Relaxed structures from a DFT study of interstitial Ar in MoSi2 (P6222)

They can include metastable forms and reference structures, such as a clean host or a free molecule. Learned potentials proposed many of the starting structures, and made any amorphous part.

A periodic cell (ArMo54Si108, charge +2), relaxed in r2SCAN with forces of up to 0.11 eV/Å left:
163
Lattice="0 0 13.1544 13.7519 0 0 6.876 11.9095 0" pbc="T T T"
Mo 9.199 3.991 0.007
Si 6.906 5.33 0.02
Mo 6.883 7.956 0
Si 9.121 9.219 -0.001
Si 16.049 10.596 0.003
Si 7.015 2.748 0.09
Mo 4.663 4.159 0.141
Si 4.624 0.32 0.878
Si 8.088 0.679 2.199
Si 12.604 0.657 2.191
Mo 10.322 1.988 2.186
Mo 14.857 1.999 2.211
Si 3.421 3.309 2.191
Si 8.056 3.346 2.241
Si 12.566 3.338 2.193
Si 10.35 4.635 2.197
Si 14.918 4.63 2.189
Si 5.807 4.66 2.247
Mo 8.051 5.981 2.208
Mo 12.611 5.96 2.179
Mo 17.185 5.981 2.207
Si 5.72 7.307 2.202
Si 10.302 7.299 2.192
Si 14.894 7.287 2.192
Si 8.053 8.591 2.205
Si 12.635 8.584 2.189
Si 17.226 8.579 2.196
Mo 14.917 9.91 2.217
Mo 19.483 9.929 2.187
Mo 10.334 9.96 2.182
Si 7.925 11.231 2.163
Si 17.18 11.257 2.194
Mo 5.821 1.997 2.266
Si 3.116 0.636 2.443
Si 12.829 11.203 2.381
Si 1.088 0.645 4.406
Si 5.723 0.677 4.426
Si 10.298 0.659 4.386
Mo 3.434 2.006 4.412
Mo 8.049 1.996 4.412
Mo 12.593 1.989 4.374
Si 5.771 3.341 4.412
Si 10.332 3.328 4.39
Si 14.905 3.348 4.387
Si 3.42 4.632 4.372
Si 8.018 4.64 4.4
Si 12.58 4.63 4.378
Mo 5.736 5.966 4.391
Mo 10.32 5.966 4.377
Mo 14.893 5.959 4.374
Si 8.046 7.302 4.391
Si 12.63 7.285 4.382
Si 17.21 7.295 4.384
Si 5.708 8.595 4.385
Si 10.293 8.588 4.373
Si 14.887 8.572 4.39
Mo 8.017 9.928 4.373
Mo 12.607 9.905 4.418
Mo 17.192 9.926 4.38
Si 10.345 11.219 4.438
Si 14.948 11.268 4.409
Si 19.485 11.258 4.379
Mo 6.873 0 6.577
Si 4.582 1.31 6.585
Si 9.174 1.3 6.581
Si 13.72 1.299 6.56
Si 2.264 2.686 6.566
Si 6.881 2.675 6.595
Si 11.451 2.676 6.568
Mo 4.579 3.975 6.571
Mo 9.169 3.982 6.582
Mo 13.737 3.99 6.55
Si 6.886 5.281 6.565
Si 11.456 5.273 6.566
Si 16.038 5.277 6.562
Si 4.582 6.646 6.572
Si 9.171 6.641 6.57
Si 13.749 6.627 6.566
Mo 6.875 7.947 6.567
Mo 11.46 7.933 6.568
Mo 16.046 7.933 6.573
Si 9.16 9.233 6.565
Si 13.767 9.223 6.578
Si 18.332 9.238 6.57
Si 6.863 10.606 6.563
Si 11.459 10.592 6.58
Si 16.052 10.603 6.578
Mo 9.163 11.902 6.558
Mo 18.327 11.906 6.565
Si 3.436 0.614 8.697
Si 12.606 0.654 8.747
Mo 14.809 1.997 8.694
Si 3.372 3.332 8.727
Si 12.577 3.316 8.745
Si 14.899 4.628 8.747
Si 5.733 4.678 8.701
Si 10.294 7.28 8.747
Si 12.636 8.551 8.739
Mo 10.306 9.909 8.745
Si 12.588 11.21 8.709
Si 7.977 11.256 8.737
Si 8.044 0.65 8.768
Mo 5.733 1.985 8.782
Mo 10.308 1.986 8.763
Si 8.011 3.334 8.771
Si 10.337 4.622 8.759
Mo 12.603 5.947 8.761
Mo 3.438 5.954 8.762
Mo 8.029 5.965 8.751
Si 5.711 7.306 8.759
Si 14.883 7.276 8.758
Si 8.038 8.59 8.751
Si 17.211 8.583 8.761
Mo 14.915 9.914 8.756
Mo 19.475 9.924 8.754
Si 17.175 11.256 8.758
Mo 3.258 1.908 10.736
Si 5.85 0.486 10.806
Si 5.922 3.501 10.807
Si 1.067 0.635 10.893
Si 10.293 0.656 10.947
Si 14.871 3.322 10.907
Si 12.577 4.613 10.946
Mo 5.753 5.994 10.936
Si 8.035 7.303 10.944
Si 12.647 7.26 10.943
Si 10.279 8.571 10.921
Si 14.895 8.564 10.944
Mo 8.007 9.92 10.945
Mo 12.628 9.86 10.894
Si 10.318 11.269 10.893
Si 19.477 11.257 10.938
Mo 8.021 2.011 10.973
Mo 12.582 1.982 10.954
Si 10.334 3.319 10.953
Si 3.422 4.576 10.958
Si 8.062 4.676 10.971
Mo 14.899 5.948 10.957
Mo 10.315 5.957 10.956
Si 17.218 7.283 10.956
Si 5.71 8.601 10.951
Mo 17.195 9.921 10.95
Si 14.976 11.233 10.955
Ar 4.631 2.046 12.49
Si 11.355 10.343 12.903
Mo 11.455 0.003 13.148
Si 9.186 1.285 13.143
Si 13.71 1.284 13.132
Si 2.126 2.67 13.134
Si 11.458 2.675 13.147
Si 11.469 5.264 13.147
Si 16.062 5.279 13.147
Si 13.772 6.639 13.15
Mo 11.469 7.919 13.138
Mo 16.053 7.949 13.148
Si 13.774 9.238 13.142
Si 18.334 9.252 13.149
Si 6.854 10.607 13.122
Mo 9.128 11.886 13.136
Mo 13.807 11.854 13.126
Mo 13.737 3.971 13.151
Si 9.177 6.643 13.15
Si 4.601 6.688 13.152

A periodic cell (ArMo54Si108, charge -2), relaxed in r2SCAN with forces of up to 0.11 eV/Å left:
163
Lattice="0 0 13.1544 13.7519 0 0 6.876 11.9095 0" pbc="T T T"
Si 13.587 1.238 0.049
Si 9.164 1.287 0.021
Si 6.905 2.67 0.034
Si 11.425 2.68 0.04
Mo 4.769 4.004 0.02
Mo 9.173 3.958 0.014
Si 6.897 5.271 0.009
Si 11.437 5.263 0.025
Si 4.597 6.602 0.011
Si 9.165 6.629 0.016
Mo 6.882 7.924 0.012
Mo 11.452 7.929 0.01
Mo 16.045 7.969 0.032
Si 13.753 9.241 0.018
Si 18.344 9.22 0.011
Si 6.894 10.563 0.028
Si 11.47 10.552 0.004
Si 16.038 10.607 0.02
Mo 13.765 11.89 0.008
Mo 18.308 11.892 0.015
Ar 2.192 2.277 0.407
Si 15.749 5.571 0.37
Si 3.481 0.578 2.239
Si 8.033 0.64 2.214
Mo 5.756 1.953 2.214
Mo 10.296 1.97 2.214
Si 8.009 3.306 2.214
Si 12.584 3.284 2.233
Si 5.8 4.636 2.2
Si 10.328 4.609 2.221
Mo 8.039 5.954 2.214
Mo 12.579 5.961 2.234
Si 5.708 7.299 2.208
Si 10.29 7.28 2.219
Si 8.05 8.589 2.202
Si 12.609 8.588 2.222
Si 17.222 8.609 2.218
Mo 5.723 9.911 2.209
Mo 10.335 9.886 2.248
Mo 14.892 9.921 2.214
Si 12.587 11.24 2.209
Si 8.008 11.271 2.204
Si 17.162 11.254 2.218
Si 12.587 0.632 2.272
Si 3.536 3.433 2.327
Si 14.846 4.531 2.317
Mo 17.203 6.028 2.272
Si 14.852 7.304 2.252
Mo 14.761 1.963 2.476
Si 1.072 0.597 4.45
Si 5.71 0.635 4.395
Si 10.286 0.644 4.419
Mo 3.463 1.982 4.415
Mo 8.022 1.978 4.407
Si 5.751 3.312 4.391
Si 10.318 3.298 4.416
Si 3.416 4.647 4.432
Si 8.01 4.614 4.398
Si 12.556 4.595 4.412
Mo 10.303 5.941 4.41
Mo 5.747 5.955 4.404
Mo 14.877 5.952 4.421
Si 8.041 7.284 4.396
Si 12.62 7.287 4.408
Si 17.209 7.313 4.412
Si 5.714 8.588 4.398
Si 10.286 8.571 4.405
Si 14.867 8.594 4.415
Mo 8.01 9.905 4.407
Mo 12.608 9.916 4.414
Mo 17.181 9.924 4.405
Si 19.473 11.228 4.422
Si 10.332 11.25 4.409
Si 14.915 11.253 4.403
Mo 12.519 1.952 4.484
Si 14.904 3.32 4.475
Si 4.59 1.288 6.576
Si 9.161 1.284 6.594
Si 13.722 1.274 6.602
Si 2.285 2.653 6.57
Si 6.885 2.669 6.576
Si 11.43 2.668 6.604
Mo 4.59 3.968 6.582
Mo 9.163 3.967 6.594
Mo 13.746 3.972 6.606
Si 6.891 5.274 6.571
Si 11.449 5.265 6.591
Si 16.037 5.262 6.582
Si 9.17 6.638 6.585
Si 13.743 6.636 6.591
Si 4.602 6.653 6.57
Mo 6.88 7.94 6.591
Mo 11.46 7.934 6.586
Mo 16.038 7.944 6.584
Si 9.169 9.234 6.586
Si 13.751 9.238 6.59
Si 18.33 9.244 6.593
Si 6.872 10.593 6.601
Si 11.46 10.599 6.585
Si 16.038 10.601 6.594
Mo 9.164 11.894 6.593
Mo 13.754 11.895 6.583
Mo 18.317 11.882 6.619
Mo 5.775 1.961 8.743
Mo 14.879 1.967 8.74
Si 3.413 3.269 8.697
Si 5.814 4.598 8.734
Mo 3.469 5.984 8.707
Si 3.478 0.618 8.765
Si 8.041 0.634 8.774
Si 12.613 0.618 8.783
Mo 10.303 1.976 8.786
Si 8.02 3.298 8.772
Si 12.554 3.319 8.762
Si 10.318 4.619 8.78
Si 14.931 4.637 8.767
Mo 8.045 5.944 8.762
Mo 12.586 5.956 8.774
Si 5.722 7.318 8.759
Si 10.297 7.282 8.771
Si 14.877 7.293 8.773
Si 8.05 8.577 8.769
Si 12.624 8.584 8.769
Si 17.215 8.587 8.783
Mo 10.322 9.91 8.771
Mo 14.901 9.914 8.78
Mo 19.471 9.92 8.774
Si 12.602 11.239 8.768
Si 17.162 11.24 8.786
Si 7.993 11.259 8.789
Si 3.887 4.607 10.625
Si 14.62 3.254 10.796
Si 5.726 0.626 10.947
Mo 3.509 1.971 10.869
Mo 5.805 5.997 10.917
Mo 14.882 5.993 10.922
Si 12.626 7.301 10.946
Mo 7.998 9.894 10.922
Si 10.367 11.227 10.947
Si 1.156 0.631 10.997
Si 10.274 0.617 10.972
Mo 8.041 1.965 10.972
Mo 12.554 1.961 10.959
Si 5.841 3.233 10.992
Si 10.319 3.306 10.976
Si 8.025 4.62 10.969
Si 12.516 4.654 10.959
Mo 10.304 5.957 10.972
Si 8.066 7.302 10.958
Si 17.206 7.262 10.974
Si 5.718 8.593 10.961
Si 10.293 8.579 10.961
Si 14.882 8.581 10.967
Mo 12.623 9.903 10.958
Mo 17.186 9.91 10.981
Si 14.917 11.24 10.972
Si 19.51 11.243 10.984
Si 2.435 4.066 12.083
Si 4.649 1.244 13.132
Mo 13.606 4.028 13.12
Si 13.655 6.664 13.143
Mo 9.218 11.657 13.112
Si 9.177 9.22 13.151

A periodic cell (ArMo54Si108, charge +1, atomic moments summing to 0.8 μB), relaxed in r2SCAN with forces of up to 0.14 eV/Å left:
163
Lattice="0 0 13.1544 13.7519 0 0 6.876 11.9095 0" pbc="T T T"
Mo 9.217 4.01 0
Si 16.042 5.285 0.001
Si 9.22 6.664 0.002
Mo 11.453 7.921 0.003
Si 13.736 9.193 0.008
Si 11.434 10.544 0.017
Mo 9.141 11.889 0.007
Si 4.47 1.217 0.066
Mo 13.672 11.669 0.13
Si 6.828 3.696 0.905
Si 3.413 0.629 2.231
Si 8.028 0.649 2.176
Si 12.65 0.632 2.192
Mo 10.363 1.971 2.211
Mo 14.894 1.983 2.184
Si 3.373 3.291 2.196
Si 12.61 3.313 2.19
Si 14.911 4.625 2.193
Si 10.415 4.653 2.169
Mo 8.003 5.928 2.191
Mo 12.61 5.951 2.187
Mo 17.17 5.975 2.223
Si 5.705 7.298 2.19
Si 10.285 7.291 2.209
Si 14.864 7.303 2.198
Si 8.036 8.582 2.192
Si 12.62 8.572 2.204
Si 17.195 8.596 2.195
Mo 5.731 9.92 2.177
Mo 10.287 9.897 2.209
Mo 14.917 9.893 2.223
Si 7.992 11.246 2.195
Si 12.531 11.219 2.244
Si 17.167 11.248 2.183
Mo 5.639 1.983 2.262
Si 8.349 3.328 2.437
Si 5.491 4.684 2.399
Si 1.127 0.644 4.388
Si 5.689 0.631 4.408
Si 10.306 0.622 4.385
Mo 3.407 1.976 4.412
Mo 8.025 1.966 4.409
Mo 12.62 1.983 4.373
Si 5.736 3.295 4.428
Si 10.374 3.327 4.404
Si 14.913 3.311 4.386
Si 3.385 4.613 4.41
Si 12.604 4.623 4.379
Si 7.989 4.66 4.434
Mo 5.726 5.981 4.424
Mo 10.319 5.953 4.374
Mo 14.894 5.954 4.382
Si 8.042 7.295 4.375
Si 12.627 7.285 4.386
Si 17.202 7.312 4.393
Si 5.705 8.599 4.383
Si 10.29 8.581 4.393
Si 14.876 8.583 4.389
Mo 8.014 9.917 4.377
Mo 12.596 9.914 4.392
Mo 17.196 9.921 4.378
Si 10.316 11.243 4.398
Si 19.506 11.25 4.378
Si 14.919 11.254 4.372
Mo 18.353 11.895 6.549
Si 4.578 1.296 6.592
Si 9.195 1.286 6.563
Si 13.761 1.294 6.568
Si 2.287 2.674 6.58
Si 6.877 2.663 6.582
Si 11.494 2.673 6.558
Mo 4.585 3.977 6.573
Mo 9.173 3.982 6.554
Mo 13.761 3.976 6.565
Si 6.876 5.289 6.581
Si 11.474 5.277 6.564
Si 16.037 5.279 6.579
Si 9.177 6.649 6.566
Si 13.757 6.643 6.572
Si 4.569 6.66 6.581
Mo 6.877 7.949 6.57
Mo 11.461 7.936 6.569
Mo 16.041 7.948 6.575
Si 9.165 9.243 6.57
Si 13.754 9.238 6.574
Si 18.339 9.255 6.567
Si 6.88 10.61 6.566
Si 11.452 10.603 6.568
Si 16.049 10.604 6.562
Mo 9.166 11.902 6.58
Mo 13.757 11.906 6.571
Si 8.092 0.634 8.724
Si 12.636 0.656 8.744
Mo 10.408 1.973 8.684
Si 12.607 3.315 8.746
Si 8.024 3.358 8.686
Si 10.362 4.622 8.738
Si 5.746 4.667 8.715
Mo 8.032 5.973 8.742
Si 5.702 7.33 8.741
Si 8.044 8.603 8.748
Mo 10.306 9.918 8.749
Si 12.597 11.216 8.716
Si 17.191 11.251 8.747
Si 3.454 0.639 8.772
Mo 1.155 1.986 8.76
Mo 5.722 1.99 8.769
Si 3.42 3.318 8.766
Si 14.914 4.624 8.759
Mo 12.616 5.956 8.755
Mo 17.174 5.965 8.756
Si 10.3 7.293 8.752
Si 14.878 7.299 8.764
Si 12.628 8.576 8.758
Si 17.205 8.605 8.76
Mo 5.736 9.934 8.758
Mo 14.902 9.926 8.762
Si 8.002 11.26 8.759
Mo 8.202 2.064 10.708
Si 5.583 0.492 10.837
Si 5.63 3.47 10.813
Si 10.339 0.651 10.903
Si 10.38 3.331 10.897
Si 14.921 3.314 10.948
Si 8.03 4.599 10.883
Si 12.608 4.621 10.937
Mo 5.708 6.023 10.894
Mo 10.329 5.962 10.943
Si 8.057 7.309 10.92
Si 12.627 7.281 10.95
Si 17.195 7.315 10.945
Si 5.691 8.622 10.943
Si 10.302 8.582 10.944
Mo 12.578 9.88 10.932
Si 19.51 11.268 10.944
Si 1.131 0.651 10.952
Mo 3.434 1.96 10.97
Mo 12.63 1.989 10.953
Si 3.366 4.643 10.951
Mo 14.892 5.958 10.95
Si 14.868 8.6 10.958
Mo 8.021 9.924 10.956
Mo 17.19 9.93 10.958
Si 10.293 11.216 10.965
Si 14.896 11.31 10.968
Ar 6.876 1.976 12.545
Si 6.999 5.544 12.888
Si 9.345 1.289 13.138
Si 13.758 1.297 13.143
Si 2.281 2.686 13.141
Si 11.503 2.69 13.129
Mo 4.522 4.034 13.124
Mo 13.758 3.969 13.148
Si 11.482 5.275 13.123
Si 4.565 6.641 13.142
Si 13.756 6.628 13.148
Mo 16.036 7.931 13.147
Mo 6.868 7.963 13.137
Si 9.162 9.24 13.148
Si 18.317 9.241 13.15
Si 6.872 10.617 13.145
Si 16.02 10.592 13.139
Mo 11.482 0 13.15

A periodic cell (ArMo24Si48), relaxed in r2SCAN:
73
Lattice="0 -7.9397 -6.5772 0 -7.9397 6.5772 -9.1679 0 -6.5772" pbc="T T T"
Si -8.021 -8.597 -10.961
Mo -7.952 -9.942 -8.803
Si -7.976 -7.289 -8.761
Si -7.951 -4.613 -8.767
Si -5.653 -8.704 -8.66
Mo -5.707 -5.979 -8.706
Si -7.114 -13.178 -6.967
Si -9.158 -14.609 -6.58
Mo -9.132 -11.905 -6.588
Si -6.812 -10.611 -6.579
Si -9.071 -9.278 -6.567
Si -4.539 -9.288 -6.572
Mo -6.809 -7.981 -6.567
Mo -2.233 -7.959 -6.593
Si -9.092 -6.679 -6.585
Si -4.525 -6.685 -6.584
Si -6.846 -5.266 -6.59
Mo -9.12 -3.952 -6.584
Mo -4.54 -3.995 -6.564
Si -6.868 -2.662 -6.565
Si -9.135 -1.295 -6.607
Mo -4.526 -11.842 -6.532
Si -5.597 -13.886 -5.622
Si -3.405 -8.664 -4.483
Mo -3.362 -5.957 -4.451
Mo -7.94 -13.887 -4.39
Si -7.976 -11.249 -4.387
Si -3.334 -11.244 -4.371
Mo -5.698 -9.895 -4.367
Mo -1.09 -9.922 -4.401
Si -7.996 -8.59 -4.384
Si -5.663 -7.303 -4.41
Si -1.076 -7.298 -4.392
Mo -8.01 -5.941 -4.444
Si -5.731 -4.632 -4.421
Si -1.102 -4.622 -4.388
Si -7.965 -3.291 -4.443
Si -3.35 -3.342 -4.378
Mo -5.664 -2.023 -4.386
Si -5.69 -15.457 -4.122
Si -5.683 -12.326 -4.085
Si -3.237 -7.415 -2.503
Mo -5.745 -5.934 -2.365
Si -8.054 -4.571 -2.386
Si -3.43 -15.268 -2.193
Mo -1.097 -13.899 -2.202
Si -3.37 -12.556 -2.176
Si -1.149 -11.257 -2.201
Mo -7.968 -9.916 -2.188
Mo -3.404 -9.941 -2.211
Si -5.645 -8.556 -2.186
Si -0.997 -8.635 -2.192
Si -8.007 -7.278 -2.233
Mo -1.073 -5.965 -2.216
Si -3.377 -4.662 -2.182
Si -5.697 -3.361 -2.21
Si -1.132 -3.34 -2.202
Mo -3.391 -2.002 -2.208
Si -5.705 -11.154 -2.067
Ar -4.126 -6.958 -0.335
Si -2.248 -13.205 -0.024
Si -2.207 -10.618 -0.007
Si -4.571 -9.462 -0.007
Mo -1.994 -8.082 -0.05
Mo -6.918 -7.945 0.026
Si -2.175 -5.21 0.031
Si -2.225 -2.664 -0.025
Si -3.349 -8.61 2.131
Mo -1.075 -9.964 2.222
Si -1.101 -7.271 2.156
Si -1.113 -4.619 2.199
Mo -3.435 -5.864 2.321
Si -1.073 -8.591 4.357

A periodic cell (ArMo24Si48), relaxed in r2SCAN with forces of up to 0.12 eV/Å left:
73
Lattice="0 -7.9397 -6.5772 0 -7.9397 6.5772 -9.1679 0 -6.5772" pbc="T T T"
Si -8.034 -8.58 -10.948
Mo -8.255 -5.882 -10.684
Mo -8.033 -9.92 -8.775
Si -8.081 -7.299 -8.722
Mo -5.731 -5.924 -8.72
Si -8.036 -4.564 -8.69
Si -5.76 -8.742 -8.6
Si -6.907 -12.747 -7.093
Mo -2.308 -7.951 -6.579
Si -4.578 -6.641 -6.587
Si -6.897 -5.26 -6.557
Mo -4.597 -3.966 -6.558
Si -6.883 -2.68 -6.609
Mo -4.603 -11.882 -6.532
Si -6.899 -10.483 -6.518
Si -4.561 -9.256 -6.535
Mo -6.892 -7.945 -6.539
Ar -6.618 -14.337 -5.521
Si -8.028 -11.3 -4.377
Si -3.381 -11.254 -4.388
Mo -5.725 -9.893 -4.369
Mo -1.154 -9.934 -4.384
Si -8.069 -8.608 -4.376
Si -3.443 -8.595 -4.384
Si -5.71 -7.282 -4.408
Si -1.17 -7.28 -4.386
Mo -8.043 -5.969 -4.412
Mo -3.446 -5.968 -4.42
Si -5.746 -4.627 -4.389
Si -3.435 -3.354 -4.378
Si -8.001 -3.282 -4.433
Mo -5.73 -1.997 -4.373
Si -1.192 -4.628 -4.347
Si -5.652 -12.39 -4.223
Si -5.381 -15.465 -3.936
Si -8.194 -4.578 -2.385
Mo -8.098 -9.973 -2.252
Si -5.646 -8.607 -2.26
Si -3.457 -15.251 -2.181
Mo -1.183 -13.911 -2.217
Si -3.434 -12.574 -2.185
Si -1.217 -11.252 -2.18
Mo -3.424 -9.951 -2.212
Si -1.12 -8.6 -2.204
Si -8.082 -7.317 -2.231
Si -3.412 -7.312 -2.242
Mo -5.683 -5.969 -2.247
Si -3.428 -4.649 -2.18
Si -5.732 -3.326 -2.225
Si -1.187 -3.331 -2.189
Mo -3.45 -2.01 -2.177
Si -5.773 -11.222 -2.14
Mo -1.244 -5.972 -2.109
Mo -6.89 -8.177 -0.26
Si -4.391 -6.684 -0.14
Si -0.021 -14.576 -0.02
Si -2.303 -13.209 0.004
Mo -0.004 -11.905 -0.039
Si -2.312 -10.625 0.001
Si -4.598 -9.259 -0.019
Si -0.03 -9.249 -0.005
Mo -2.274 -7.992 0.002
Si -0.013 -6.659 0.003
Si -2.299 -5.236 0.022
Mo -0.018 -3.966 0.027
Si -2.292 -2.669 -0.013
Si -0.024 -1.327 -0.004
Mo -1.173 -9.951 2.165
Si -3.366 -8.69 2.156
Si -1.146 -7.309 2.18
Mo -3.433 -5.983 2.174
Si -1.18 -4.628 2.192
Si -1.138 -8.613 4.384

A periodic cell (ArMo24Si48, charge +2), relaxed in r2SCAN with forces of up to 0.17 eV/Å left:
73
Lattice="0 -7.9397 -6.5772 0 -7.9397 6.5772 -9.1679 0 -6.5772" pbc="T T T"
Si -8.039 -8.586 -10.958
Si -5.806 -8.56 -8.904
Mo -8.056 -9.922 -8.781
Si -8.091 -7.303 -8.772
Mo -5.756 -5.955 -8.78
Si -7.887 -4.685 -8.672
Si -4.862 -9.111 -6.805
Si -6.917 -13.216 -6.602
Mo -4.64 -11.943 -6.555
Si -6.912 -10.637 -6.611
Mo -6.934 -7.914 -6.579
Mo -2.316 -7.876 -6.552
Si -4.598 -6.619 -6.574
Mo -4.588 -3.985 -6.566
Si -6.856 -2.686 -6.578
Si -6.832 -5.309 -6.525
Mo -9.023 -4.048 -6.478
Si -9.129 -1.219 -6.545
Si -3.109 -10.105 -5.916
Si -1.237 -4.788 -4.607
Si -5.753 -15.209 -4.425
Mo -8.048 -13.879 -4.392
Si -5.799 -12.584 -4.393
Si -7.975 -11.249 -4.442
Mo -5.713 -9.919 -4.423
Mo -1.176 -9.892 -4.354
Si -8.051 -8.575 -4.391
Si -5.761 -7.28 -4.381
Si -1.124 -7.313 -4.373
Mo -8.027 -5.975 -4.372
Mo -3.474 -5.949 -4.389
Si -5.749 -4.607 -4.363
Si -7.993 -3.327 -4.356
Mo -5.797 -1.974 -4.441
Si -3.496 -8.475 -4.251
Si -3.434 -3.316 -4.346
Si -3.514 -11.43 -4.179
Si -0.685 -3.611 -2.756
Mo -3.656 -1.896 -2.276
Si -3.503 -15.246 -2.21
Mo -1.174 -13.901 -2.212
Si -1.208 -11.281 -2.202
Si -5.743 -11.245 -2.192
Mo -7.993 -9.942 -2.217
Mo -3.467 -9.93 -2.17
Si -5.708 -8.587 -2.201
Si -1.15 -8.611 -2.186
Si -8.074 -7.305 -2.202
Mo -5.744 -5.953 -2.194
Mo -1.153 -5.97 -2.2
Si -8.024 -4.632 -2.207
Si -3.461 -4.622 -2.195
Si -5.791 -3.308 -2.209
Si -3.453 -12.629 -2.128
Si -3.478 -7.245 -2.136
Ar -1.663 -3.029 -0.819
Si -2.36 -13.246 -0.065
Si -0.011 -14.563 -0.029
Mo -0.01 -11.917 -0.027
Si -2.312 -10.636 0
Si -4.612 -9.237 -0.006
Si -0.031 -9.237 -0.019
Mo -2.321 -7.959 0.01
Mo -6.902 -7.929 -0.022
Si -4.629 -6.644 0.005
Si -0.014 -6.648 0.016
Si -2.387 -5.436 0.005
Mo -1.153 -9.924 2.157
Si -3.509 -8.595 2.176
Si -1.15 -7.298 2.194
Mo -3.47 -5.977 2.211
Si -1.202 -4.632 2.151
Si -1.157 -8.584 4.376

A periodic cell (ArMo24Si48, charge +2), relaxed in r2SCAN with forces of up to 0.11 eV/Å left:
73
Lattice="0 -7.9397 -6.5772 0 -7.9397 6.5772 -9.1679 0 -6.5772" pbc="T T T"
Si -8.018 -8.618 -10.931
Mo -7.888 -10.091 -8.907
Si -5.707 -8.636 -8.792
Mo -5.712 -5.972 -8.754
Si -7.984 -4.605 -8.751
Si -7.886 -7.12 -8.74
Si -9.083 -14.569 -6.667
Si -4.647 -9.321 -6.671
Si -6.876 -13.202 -6.567
Mo -9.158 -11.896 -6.551
Si -6.867 -10.642 -6.609
Mo -6.86 -8.001 -6.573
Mo -2.278 -7.961 -6.612
Si -9.165 -6.698 -6.561
Si -4.555 -6.676 -6.575
Si -6.871 -5.303 -6.568
Mo -9.16 -4.024 -6.565
Mo -4.562 -4.019 -6.554
Si -6.84 -2.705 -6.568
Si -9.155 -1.314 -6.569
Si -9.036 -9.296 -6.126
Si -3.619 -8.725 -4.613
Si -0.981 -7.162 -4.62
Mo -1.198 -9.985 -4.469
Mo -7.995 -13.91 -4.392
Si -5.733 -12.572 -4.359
Si -8.003 -11.276 -4.36
Si -3.431 -11.328 -4.372
Mo -5.747 -9.96 -4.388
Si -5.702 -7.307 -4.376
Mo -7.997 -6.011 -4.385
Mo -3.417 -6.036 -4.371
Si -5.719 -4.685 -4.384
Si -7.964 -3.392 -4.447
Si -3.418 -3.358 -4.387
Mo -5.703 -2.039 -4.387
Si -5.74 -15.279 -4.334
Si -1.162 -4.625 -4.347
Si -7.919 -8.579 -4.228
Si -2.15 -8.118 -3.044
Si -3.46 -15.268 -2.175
Mo -1.117 -13.917 -2.191
Si -3.413 -12.59 -2.161
Si -1.201 -11.383 -2.234
Si -5.737 -11.28 -2.17
Mo -7.992 -9.958 -2.152
Mo -3.484 -9.985 -2.205
Si -5.706 -8.641 -2.158
Si -8.014 -7.31 -2.164
Mo -5.736 -5.987 -2.171
Mo -1.181 -5.949 -2.177
Si -7.989 -4.67 -2.214
Si -3.409 -4.621 -2.189
Si -5.695 -3.391 -2.199
Mo -3.45 -2.036 -2.177
Si -1.179 -3.362 -2.139
Si -3.627 -7.115 -1.824
Ar -0.509 -8.896 -1.741
Si -2.283 -13.222 0.012
Si -2.258 -10.604 0.001
Si -4.574 -9.274 0.026
Mo -6.873 -7.962 0.028
Si -2.313 -5.32 0.042
Mo -4.586 -4.011 0.022
Si -2.289 -2.722 0.006
Mo -2.343 -7.942 0.193
Si -4.665 -6.627 0.185
Si -3.482 -8.625 2.247
Si -1.111 -7.322 2.238
Si -1.163 -4.678 2.176
Mo -1.165 -9.996 2.304
Mo -3.463 -5.972 2.256
Si -1.099 -8.617 4.413

A periodic cell (ArMo24Si48, charge +1, atomic moments summing to 0.8 μB), relaxed in r2SCAN with forces of up to 0.16 eV/Å left:
73
Lattice="0 -7.9397 -6.5772 0 -7.9397 6.5772 -9.1679 0 -6.5772" pbc="T T T"
Si -8.051 -8.602 -11.012
Mo -8.034 -9.935 -8.788
Si -5.71 -8.607 -8.782
Si -8.066 -7.319 -8.782
Mo -5.743 -5.957 -8.778
Si -8.012 -4.643 -8.762
Si -6.866 -10.603 -6.604
Si -4.605 -9.247 -6.6
Mo -6.867 -7.951 -6.607
Mo -2.333 -7.976 -6.551
Si -4.601 -6.669 -6.606
Si -6.885 -5.266 -6.594
Mo -4.623 -3.953 -6.576
Si -6.864 -2.672 -6.565
Si -6.808 -13.147 -6.536
Si -8.088 -8.756 -4.593
Si -5.671 -15.236 -4.35
Si -5.734 -12.561 -4.378
Si -7.982 -11.288 -4.375
Si -3.443 -11.245 -4.421
Mo -1.155 -9.95 -4.367
Mo -5.741 -9.917 -4.398
Si -3.494 -8.618 -4.39
Si -5.671 -7.292 -4.438
Mo -8.013 -5.961 -4.42
Mo -3.403 -5.957 -4.418
Si -5.74 -4.612 -4.383
Si -7.999 -3.332 -4.378
Si -3.445 -3.319 -4.379
Mo -8.049 -13.854 -4.34
Mo -5.698 -2.025 -4.35
Si -1.214 -7.461 -4.18
Si -1.185 -4.513 -4.242
Si -7.559 -7.572 -2.737
Mo -1.345 -13.815 -2.282
Si -3.494 -12.538 -2.325
Si -3.478 -15.22 -2.206
Si -5.782 -11.273 -2.196
Si -1.193 -11.284 -2.214
Mo -8.028 -9.951 -2.218
Mo -3.442 -9.933 -2.21
Si -3.441 -7.286 -2.185
Mo -5.682 -5.969 -2.216
Mo -1.165 -5.97 -2.161
Si -8.012 -4.63 -2.19
Si -3.403 -4.623 -2.195
Si -5.764 -3.344 -2.195
Mo -3.428 -1.988 -2.185
Si -5.597 -8.667 -2.074
Si -1.138 -8.665 -2.127
Si -1.174 -3.282 -2.135
Ar -8.523 -7.021 -0.769
Si -2.542 -13.078 -0.225
Si -0.042 -9.278 -0.058
Mo -0.002 -11.85 0.028
Si -2.284 -10.59 -0.005
Mo -2.271 -7.963 0.013
Si -4.542 -6.669 0.01
Si 0.001 -6.675 -0.001
Si -2.304 -5.271 -0.006
Mo -4.587 -3.961 -0.011
Mo -0.01 -3.995 0.014
Si -2.322 -2.681 0.011
Si -0.083 -1.49 -0.003
Si -4.516 -9.286 0.063
Mo -6.64 -8.055 0.127
Si -0.794 -14.072 0.664
Mo -3.482 -5.944 2.137
Mo -1.163 -9.927 2.186
Si -3.431 -8.588 2.22
Si -1.125 -7.292 2.226
Si -1.198 -4.632 2.178
Si -1.148 -8.589 4.379
